At the GGA-PBEsol level, Nb2FeCo2 [Immm] shows an atomic volume of 13.4 Å3/atom.
At the MACE-MPA-0 (machine-learned potential) level, Ru7Rh [P-6m2] shows an atomic volume of 13.9 Å3/atom.
At the r²SCAN+D3(BJ) level, C6Al2Cl10N2S4 [P-1, No. 2] (at 4.5 GPa) shows an atomic volume of 18.0 Å3/atom. Measurements on C6Al2Cl10N2S4 (P-1) at ambient pressure find a volume of 22.63 Å³/atom (293 K, diffraction).
According to GGA-PBEsol, AgPAsN [C2, No. 5] (C2 order with 50% unlike pairs) has an atomic volume of 16.5 Å3/atom.
According to SevenNet-l3i5 (machine-learned potential), Ca2MgSi2Se7 [P-42_1m, No. 113] has an atomic volume of 28.1 Å3/atom.
At the GGA-PBEsol level, Ag4Co [Ibam, No. 72] (+0.75% uniaxial strain along [100]) shows an atomic volume of 15.9 Å3/atom.
At the SOGGA11 level, Ti5Ga [Cmmm, No. 65] shows an atomic volume of 17.5 Å3/atom.
According to GGA-PBEsol, B-Ta2O5 [C2/c] (-1.5% uniaxial strain along [100]) has an atomic volume of 11.9 Å3/atom. When unstrained Ta2O5 (Pmmm) is measured, the volume is 12.73 Å³/atom (diffraction).
According to GGA-PBEsol, PbCd3S3Se [R3m] (at 6 GPa) has an atomic volume of 25.3 Å3/atom.
At the GGA-PBEsol level, Nb12InAl3 [Pmmm, No. 47] shows an atomic volume of 17.3 Å3/atom.
At the GGA-PBEsol level, Mn2FeNi9 [P-3m1, No. 164] shows an atomic volume of 10.7 Å3/atom.
According to GGA-PBEsol, Cu4Al [P2_13, No. 198] (-2% biaxial strain in the (110) plane) has an atomic volume of 12.0 Å3/atom.